First-principles data

At the HISS level, La2Rh4PtBi3 (space group P-4m2) shows a calculated energy band gap of 0.0 eV.
At the PET-OMat-S (machine-learned potential) level, Sc4Bi3Te (space group #65) shows a ΔEf of -0.8 eV/atom.
At the HSE level, LiNaPb2Cl6 (space group R3) (R3 order with 38% unlike pairs) shows a calculated energy band gap of 4.5 eV.
At the r²SCAN level, CoGaAl (space group #131) shows a volume per atom of 15 Å³/atom.
At the HSE level, ScGaBr6 (space group Fm-3m) shows a conduction-band effective mass of 0.24 m_0.
At the GGA-PBEsol level, CdZnO2 (space group Pmmn) (on the lattice of MgZnO2) shows an average nearest-neighbor distance of 2.039 Å and a mean bond length between the Cd site and its 6 nearest neighbours of 2.199 Å.
In experiments on unstrained MgMoO4 (C2/m), the band gap is 4.97 eV (single crystal, optical absorption edge). At the HSE level, β-MgMoO4 ((001) biaxial strain, ε∥ = -2.25%, ε⊥ = 0) shows a calculated energy band gap of 5.3 eV.
At the PBEsol+D3 level, SrHOBr (space group #186) shows a conduction-band effective mass of 0.34 m_0.
According to DFT-LDA, NaAuSe (space group #194) (in the unit cell of NaAuTe) has an elastic stiffness c44 of 8.87 GPa, a Hill-averaged Poisson ratio of 0.296, a longitudinal sound speed in the polycrystalline material of 2.363 km s⁻¹, a polycrystalline transverse sound velocity of 1.271 km s⁻¹ and a θD from elastic constants of 145.6 K.
At the HSE level, Ti3Si5C8 (space group #156) ((11-20) in-plane biaxial strain of -1%) shows a calculated lowest direct bandgap of 1.510 eV, an energy difference ΔE with respect to the unstrained lattice of 3.227 meV atom⁻¹ and a half-trace of the in-plane stress tensor (compression negative) of -4.443 GPa.
At the r²SCAN level, Ba2Cu2PAs (space group #187) ((10-10) in-plane biaxial strain of -3%) shows a unit cell dimension c of 8.940 Å, a ρ_calc of 6.046 g/cm³, an average nearest-neighbor distance of 2.702 Å, a shortest P nearest-neighbour distance of 2.401 Å, a maximum first-shell bond length around phosphorus of 2.551 Å and a lattice strain perpendicular to the (10-10) planes of 1.899 %.
According to GGA-PBEsol, Lu5TiZn6 (space group #71) has a lowest optical-branch frequency at the BZ center (negative for an imaginary mode) of 34.43 1/cm.
At the r²SCAN level, Ti4Mn3Pd (space group #123) (uniaxial [110] strain of +1.6%) (remark: doubtful) shows an a of 4.335 Å, a unit cell dimension c of 6.047 Å, a ρ_calc of 6.763 g/cm³, an average nearest-neighbor distance of 2.619 Å, a shortest Mn nearest-neighbour distance of 2.595 Å and a maximum first-shell bond length around manganese of 2.692 Å.
At the GAM level, CrFe2ZnN (space group P4/mmm) (remark: doubtful) shows a bulk modulus B0 of 106 GPa.
At the PET-OMat-S (machine-learned potential) level, Zn2HgSe2Te (space group #8) shows a volume per atom of 28 Å³/atom.
According to rVV10, C3Br3N3 (space group #15) (remark: doubtful) has a harmonic mean of the directional hole effective masses of 1.833 m_0.
At the optB86b-vdW level, alpha-Sr2VO4 shows an average DOS within approximately ±0.2 eV of the Fermi level of 0.326 states/eV per atom, a spin polarization near EF of 82.72 % and a maximum spin magnetic moment on a single atom of 0.745 μ_B.
At the HSE level, Cs2PbTe2 (space group #72) ((001) biaxial strain, ε∥ = +2.4%, ε⊥ = 0) shows an average nearest-neighbor distance of 3.498 Å, a shortest Te nearest-neighbour distance of 3.171 Å and a maximum first-shell bond length around tellurium of 3.171 Å.
According to GGA-PBEsol, YNi2O6 (space group #162) has an average DOS within approximately ±0.2 eV of the Fermi level of 0.799 states/eV per atom, a spin polarization near EF of -23.88 % and a maximum spin magnetic moment on a single atom of 0.076 μ_B.
According to GGA-PBEsol, TiAu2 (space group #139) ((110) in-plane biaxial strain of -1.5%) has a lattice strain perpendicular to the (110) planes of 0.914 %.
Experiment gives Al4CO4 (orthorhombic) a refractive index of 1.985 (at 589 nm, least principal value). At the GGA-PBEsol level, Al4CO4 (space group #36) shows a strong-absorption onset (α = 10 μm⁻¹) of 5.062 eV, a spectral reflectance at 589 nm of 9.927 %, an optical constant n at 589 nm of 1.920, an extinction coefficient κ (λ = 589 nm) of 0.000, an optical constant n at 193 nm of 2.364 and an extinction coefficient κ (λ = 193 nm) of 0.798.
At the BEEF-vdW level, ZrSnS2Te2 (space group P-3m1) shows an elastic stiffness c44 of 1.75 GPa and a Hill-averaged Poisson ratio of 0.286.
According to vdW-DF3-opt1, LaInH6 (space group #166) has a lowest optical-branch frequency at the BZ center (negative for an imaginary mode) of 103.5 1/cm.
According to r²SCAN+SOC, Sr2PdPtAu2Al4 (space group Amm2) (remark: doubtful: it includes the strain energy of another functional's geometry) has a ΔEf of -0.8 eV/atom.
According to r²SCAN+SOC, Mo2GaC (space group #166) (remark: doubtful: it includes the strain energy of another functional's geometry) has a ΔEf of -0.1 eV/atom.
When C34H42N6NiS4 (P-1) at ambient pressure is measured, the volume is 10.96 Å³/atom (296 K, diffraction). At the rVV10 level, C34H42N6NiS4 (space group #2) (under 2 GPa pressure) (remark: doubtful: the cell isn't fully relaxed) shows a volume per atom of 9 Å³/atom.
According to r²SCAN, ordered Rb0.5K2.5P (space group #156) has a conduction-band effective mass of 0.18 m_0.
According to SCAN+rVV10, MgZnLa2In2 (space group #67) (remark: doubtful: it includes the strain energy of another functional's geometry) has an E − E(Immm ordering) of 16.77 meV atom⁻¹.
According to SOGGA, PtCo5Al6 (space group #65) (under 4 GPa pressure) has a volume per atom of 12 Å³/atom.
At the r²SCAN level, La6UO12 (space group #148) ((0001) in-plane biaxial strain of +1.5%) shows a harmonic mean of the directional hole effective masses of 3.347 m_0, an energy difference ΔE with respect to the unstrained lattice of 5.384 meV atom⁻¹ and a half-trace of the in-plane stress tensor (compression negative) of 3.374 GPa.
According to GW (G0W0@PBE), BaPb3 (space group Pm-3m) (remark: doubtful) has an average DOS within approximately ±0.2 eV of the Fermi level of 0.372 states/eV per atom and a mean magnitude of the group velocity on the Fermi surface of 4.030 10⁵ m/s.
At the r²SCAN+D3(BJ) level, Ga6P2BiSb3 (space group #156) shows a volume per atom of 26 Å³/atom.